Formula & Symmetry & System & Theory & Remark & Result & experiment \\
\hline
Cd5Hg2Se7 & R3m, #160 & - & r2SCAN & - & volume 29.1 Å³/atom & - \\
Ni2Pd4Au3In3 & P3m1 & on the lattice of Ni2Pd4Cu3In3 & r2SCAN & - & calculated band gap Eg 0.00 eV & - \\
NbW2 & Fd-3m & - & PBEsol & - & DOS near EF (about ±0.2 eV) 1.150 states/eV per atom; Voigt–Reuss–Hill shear modulus 78.75 GPa; E_VRH 214.6 GPa; elastic constant C11 340.5 GPa; elastic constant C12 220.7 GPa; elastic constant C44 94.57 GPa & - \\
VSn2TaTe7Se & Pm, #6 & at 8 GPa & r2SCAN+rVV10 & - & calculated band gap Eg 0.00 eV & - \\
InSnCu2 & P-3m1, #164 & P-3m1 order with 75% unlike pairs & HSE06 & doubtful: it includes the strain energy of another functional's geometry & formation enthalpy -0.01 eV atom⁻¹ & - \\
Y2S3 & P2_1/m, #11 & - & SOGGA & - & calculated band gap Eg 1.40 eV & Y2S3 (monoclinic, P21/m): band gap 2.58 eV \\
RbNa2Au3BiAs & R3m, #160 & - & PBEsol & doubtful: the gap is so narrow that the bands may be crossed or inverted & calculated lowest direct band-gap energy E_dir 0.094 eV & - \\
Zr8Ir5RhPd2 & Cm & - & vdW-DF2 & - & calculated band gap Eg 0.00 eV & - \\
2H-WTe2 & P63/mmc & at 2 GPa & TM & doubtful & direction-averaged hole mass mh (harmonic mean) 1.180 m0 & - \\
Cu2GaMnSe4 & Ama2, #40 & - & PBEsol+DMFT & not the ground state & highest long-lived on-site d-electron moment in the paramagnetic (PM) phase 4.325 μ_B; maximum instantaneous local moment of a d shell 4.384 μ_B & - \\
MoReS4 & P2_1/m, #11 & - & rev-vdW-DF2 & - & volume 18.1 Å³/atom & - \\
SnSi7C3Ge5 & R3m, #160 & +1.5% shear strain between [1-100] and [11-20] & r2SCAN & - & DOS near EF (about ±0.4 eV) 0.087 states/eV per atom; E_strained − E_unstrained 0.774 meV atom⁻¹; stress in shear 0.898 GPa & - \\
InB3N2P2 & - & two-dimensional crystal & r2SCAN & - & mean 2D Young's modulus 90.40 N/m & - \\
SrCu3O4 & Pm-3n, #223 & - & r2SCAN & - & crystal density 6.215 g/cm3; ⟨dNN⟩ 2.063 Å; cell length a 5.676 Å; Sr-site bond length averaged over the 8 nearest neighbours 2.458 Å & - \\
Yb4SiSe3 & I4/mmm, #139 & - & HSE06 & - & calculated band gap Eg 0.00 eV & - \\
Ni2Pd4Cu3In3 & P3m1 & - & SevenNet-l3i5 (machine-learned potential) & - & elastic constant C11 170.2 GPa; elastic constant C12 119.0 GPa; elastic constant C13 93.97 GPa; elastic constant C33 214.8 GPa; elastic constant C44 7.22 GPa & - \\
Ga4Al3P2As5 & Imm2, #44 & at 4 GPa & HSE06 & - & largest P–ligand distance in the first coordination shell 2.357 Å; volume change -4.471 % & - \\
C2H7ClN4O4Te & P-1, #2 & - & r2SCAN+D3(BJ) & - & electron effective mass 3.46 m0 & - \\
Rh2CoNiAl4 & P4mm, #99 & - & PBEsol & - & formation enthalpy -0.85 eV atom⁻¹ & - \\
EuOI & P4/nmm, #129 & - & rVV10 & - & volume 25.1 Å³/atom & volume 24.41 Å³/atom (diffraction) \\
C8H12P4 & P-1, #2 & - & r2SCAN+rVV10 & doubtful & electron effective mass 1.92 m0 & - \\
TaNb2VO10 & Cm, #8 & - & PBEsol & - & direction-averaged hole mass mh (harmonic mean) 2.571 m0 & - \\
In4AlP3Sb2 & Imm2, #44 & - & r2SCAN & - & volume 28.1 Å³/atom & - \\
LaCu2BiO2Se2 & P4mm & - & HISS & - & calculated band gap Eg 1.54 eV & - \\
Zr3TaSe8 & P2/m, #10 & - & r2SCAN+rVV10 & - & volume 25.2 Å³/atom & - \\
SnCd3S4 & Pm, #6 & - & PBEsol & - & formation enthalpy -0.49 eV atom⁻¹ & - \\
Ni8CuAu3 & P-6m2, #187 & at 3 GPa & EAM (force field) & - & volume 12.6 Å³/atom & - \\
RuNiCu3Al5 & P4mm, #99 & - & r2SCAN & - & formation enthalpy -0.46 eV atom⁻¹ & - \\
ordered Hf3Sn0.5Si0.5 & Pm-3, #200 & - & LDA & - & volume 19.4 Å³/atom & - \\
Mg2Ga & P-62c & - & r2SCAN & - & volume 19.6 Å³/atom & volume 20.15 Å³/atom (diffraction) \\
Ruddlesden–Popper Sr3Ru2O7 & I4/mmm, #139 & +1.8% shear strain between [110] and [001] & PBEsol & - & magnetic moment 0.29 μB/atom & - \\
PbGeP2 & I-42d & - & MS1 & - & volume 24.0 Å³/atom & - \\